compound  space group  system  functional  result  experimental value
cubic SrIrO3  -  -  r2SCAN meta-GGA  cell volume per atom 12.4 Å³/atom  -
Li6TiSi2O9  Cmc21  -  an optimally tuned hybrid (PBE-based)  tuned SR EXX fraction 27.7 %; second central moment of the Wannier function used in the tuning procedure 1.00 Å²  -
K2PtBr4 (potassium tetrabromoplatinate)  #123  -  HSE06 hybrid DFT  theoretical bandgap energy 2.72 eV  -
CaAcBC2  #11  -  r2SCAN meta-GGA  heat of formation -0.29 eV/atom  -
Ac2Hg2TlGa5  P-4m2  -  DFT (PBEsol)  cell volume per atom 23.0 Å³/atom  -
LiMoN2H  P3m1  -  HSE06 hybrid DFT  theoretical direct gap E_g^dir 1.13 eV  -
SiBPF10  #8  -  r2SCAN+rVV10  net magnetic moment μ 0.00 μB/atom  -
Mg3Cu2Sn3  #156  -  r2SCAN, from the optical spectrum  Drude plasma frequency 5.57 eV  -
SrTm2UO7  Cmcm  temperature: 300  Boltzmann equation in PET-OMat, on a structure that the potential relaxed and DFT didn't  off-diagonal fraction κ_OD/κ_L at room temperature (phonon Boltzmann transport, MLFF) 27 %; four-phonon scattering rate normalized to the total rate for heat-carrying phonons at room temperature (BTE with MLP force constants) 14 %; phonon mean-free-path at a normalised accumulated thermal conductivity of 0.5 at room temperature (Peierls–Boltzmann equation, ML interatomic potential) 7.7 nm  -
Na2PtSe2  #36  -  HSE06 hybrid DFT  theoretical direct gap E_g^dir 2.42 eV  -
wurtzite cadmium(II) telluride  -  -  G₀W₀@r2SCAN  lowest direct QP gap from one-shot GW starting from r2SCAN 1.78 eV; ΔE_g (direct minus fundamental, G0W0 from r²SCAN) 0.00 eV  CdTe (wurtzite, P63mc): band gap 1.53 eV (nanostructure, micro-photoluminescence)
NaScI2Cl6  #12  -  HSE06 hybrid DFT  theoretical direct gap E_g^dir 2.56 eV  -
zincblende cadmium(II) sulfide  #216  -  r2SCAN meta-GGA  DOS effective mass of electrons m_de 0.16 m_e; electron effective mass in the lightest direction 0.17 m_e; electron effective mass in the heaviest direction 0.17 m_e; vertical energy gap from the conduction band edge to the next band up 5.00 eV; valence-band DOS effective mass 2.36 m_e; minimum eigenvalue of the hole effective-mass tensor 0.88 m_e  CdS (phase not stated): electron mass 0.21 m_e (averaged effective mass); CdS (wurtzite, zincblende): hole mass 0.8 m_e (300 K)
Mg3B2  #194  -  r2SCAN meta-GGA  transparency bandwidth above the lowest plasmon energy 0.00 eV; smallest eigenvalue of the plasma frequency tensor 4.68 eV  -
Mg2Zn2TeSe3  #38  -  r2SCAN+rVV10  static dielectric constant used in the polaron calculation 8.3  -
Tl4V2O7 (thallium pyrovanadate)  #186  -  r2SCAN+rVV10  crystallographic density D_x 6.15 g/cm^3; cohesive energy per atom 4.82 eV/atom  Tl4V2O7 (phase not stated): density 8.21 g/cm³ (292 K)
Li3Y(BO3)2  #14  -  r2SCAN meta-GGA  cell volume per atom 10.4 Å³/atom  -
LuNiGa4  #63  -  r2SCAN meta-GGA  theoretical bandgap energy 0.00 eV  -
KInW2O8 (potassium indium double tungstate)  #164  -  r2SCAN meta-GGA  ω_max(Γ) without LO-TO splitting 1018 cm⁻¹; position of the strongest Raman peak between 120 and 400 cm⁻¹ 338 cm⁻¹; Raman scattering efficiency of the strongest peak in the 120–400 cm⁻¹ range 82.3 10⁻⁹ per cm and steradian; total Raman dS/dΩ (non-LO modes, 120–400 cm⁻¹) 128.9 10⁻⁹ per cm and steradian; integrated intensity of the strongest Raman peak between 120 and 400 cm⁻¹ relative to the whole spectrum 25 %  -
MgScS2  #166  -  r2SCAN, from the optical spectrum  Drude plasma frequency 4.00 eV  -
HgF2  P-421m  -  r2SCAN+D4  cell volume per atom 14.0 Å³/atom  HgF2 (Fm-3m): volume 14.17 Å³/atom (diffraction)
Rb2ThF6  #189  -  HSE06 hybrid DFT  theoretical direct gap E_g^dir 8.80 eV  -
Sr2Tl3Pb3  #187  -  DFT (PBEsol)  theoretical bandgap energy 0.00 eV  -
Li7Ba2Pd  #160  -  DFT (PBEsol)  heat of formation -0.08 eV/atom  -